InAlN2 [P4/mmm, #123] by PW91 (remark: without LO-TO splitting) => highest optical phonon frequency at Γ 610 1/cm
NaHgP [P4/nmm] by DFT-PBEsol (remark: without LO-TO splitting) => highest optical phonon frequency at Γ 264 1/cm
CdHgPCl [Pmm2, #25], -1.2% (010) biaxial strain by DFT-PBE (remark: without LO-TO splitting) => highest optical phonon frequency at Γ 362 1/cm
AlN [F-43m], -0.8% biaxial strain in the (001) plane by DFT-r2SCAN (remark: without LO-TO splitting) => highest optical phonon frequency at Γ 676 1/cm [experimental value: AlN (F-43m): highest zone-centre phonon 646 cm⁻¹ (film, infrared spectroscopic ellipsometry)]
wurtzite SiGe, uniaxial strain ∥ [11-20]: -1.5% by GFN1-xTB (tight binding) (remark: without LO-TO splitting) => highest optical phonon frequency at Γ 340 1/cm [experimental value: Si0.5Ge0.5 (diamond-type random alloy, Fd-3m): highest zone-centre phonon 490 cm⁻¹ (film, 300 K, Raman scattering)]
GeSiC2 [P3m1], +2.4% biaxial strain in the (11-20) plane by DFT-PBEsol (remark: without LO-TO splitting) => highest optical phonon frequency at Γ 745 1/cm
rock salt vanadium nitride by PET-MAD-S 1.6 (machine-learned potential) (remark: without LO-TO splitting) => highest optical phonon frequency at Γ 352 1/cm
RbI (rubidium iodide) [Fm-3m, #225], in the unit cell of RbBr by revPBE (remark: without LO-TO splitting) => highest optical phonon frequency at Γ 86 1/cm [experimental value: RbI (Fm-3m): highest zone-centre phonon 76 cm⁻¹ (film, far-infrared transmission)]